1. Sc3As2S (Immm): HSE calculated band gap 0.0 eV
2. Co2In2Ge (P-3m1): TPSS (remark: doubtful: it includes the strain energy of another functional's geometry) ΔE_f -0.1 eV/atom
3. CaTl2Cl4 (C2/m): r²SCAN polycrystalline shear wave velocity 1.395 km s⁻¹, Debye temperature from elastic constants 147.9 K
4. MoPd (Pmma): revTPSS (remark: doubtful: it includes the strain energy of another functional's geometry) ΔE_f 0.0 eV/atom
5. zinc-blende beryllium sulfide (F-43m), P = 1.5 GPa: Hartree-Fock calculated smallest direct gap 13.84 eV
6. Pd2AuZn3 (P4/mmm), +1.5% biaxial strain in the (001) plane: vdW-DF3-opt1 density of states within about 0.2 eV of the Fermi energy 0.311 states/eV per atom, energy relative to the unstrained structure 1.375 meV atom⁻¹, average in-plane stress (tensile positive) 0.890 GPa
7. CsK4H5 (C2/m), -0.5% equibiaxial strain in (001): sX-LDA calculated band gap 3.2 eV
8. rubidium cadmium chloride (P63/mmc): r²SCAN+SOC ΔE_f -1.7 eV/atom [lab value: RbCdCl3 (Pnma): formation enthalpy = -856.3 kJ/mol (by solution calorimetry)]
9. tetrarooseveltite (bismuth arsenate): HSE (remark: without LO-TO splitting) maximum zone-center phonon frequency (no LO-TO splitting) 829 cm^-1
10. magnesium orthostannate (Imma): r²SCAN lowest q = 0 optical phonon frequency ν_opt (minus sign if imaginary) 114.5 cm^-1
11. Li2InCl3 (Immm): MACE-MPA-0 (machine-learned potential) volume 23 Å³ per atom
12. TiRh2 (Cmmm), +1% (001) biaxial strain, out-of-plane dimension fixed: r²SCAN (remark: without LO-TO splitting) maximum zone-center phonon frequency (no LO-TO splitting) 265 cm^-1